crystal  symmetry  case  functional  remark  result  measured
tetragonal HfIr$_2$TiY  I$\bar{4}$m2  in the YTiNbIr$_2$ lattice  HSE06  -  calculated energy gap 0.00 eV  -
orthorhombic AlNbO$_4$  Cmmm  -  r2SCAN  -  formation enthalpy -3.02 eV atom⁻¹  -
HgCdC4N4S4  I-4  +1.5% uniaxial strain along [100]  PBEsol  -  calculated energy gap 2.63 eV  unstrained HgCdC4N4S4 (I-4): band gap 3.27 eV
trigonal CuLaMgP$_2$  P3m1  -  HSE06  doubtful: it includes the strain energy of another functional's geometry  formation enthalpy -1.06 eV atom⁻¹  -
Al3GaN2P2  Cmm2  -  vdW-DF-cx  doubtful: it includes the strain energy of another functional's geometry  formation enthalpy -0.73 eV atom⁻¹  -
cubic AgInZr$_6$  Pm$\bar{3}$  -  HSE12  -  polycrystalline Poisson's ratio ν (Hill average) 0.237; speed of sound (longitudinal, polycrystalline) 4.940 km/s; aggregate shear-wave velocity V$_S$ 2.900 km/s; Θ$_D$ (elastic) 342.1 K  -
tetragonal Cd$_2$CsP$_2$Rb  P4mm  -  r2SCAN  -  hole conductivity effective mass (directional harmonic mean) 0.521 m_0  -
tetragonal FeIr$_3$  P4/mmm  under biaxial strain of +2.25% in the (001) plane, other dimensions fixed  BEEF-vdW  -  net magnetization 0.00 μ_B/atom  -
Ag3AuSe2  R32  -  HSE06  -  calculated energy gap 0.61 eV  Ag3AuSe2 (I4132): band gap 0.9 eV (powder, diffuse reflectance)
rhombohedral CaF$_6$Mn  R$\bar{3}$m  -  PBEsol+SOC  -  calculated energy gap 2.17 eV  -
tetragonal Ba$_2$OTe  P4/nmm  -  HSE06  -  calculated energy gap 2.65 eV  band gap 2.93 eV (single crystal, optical absorption edge)
rhombohedral BLaN$_2$  R$\bar{3}$m  (10$\bar{1}$0) plane strained biaxially by -1.5%  HSE06  -  calculated lowest direct bandgap 4.267 eV  -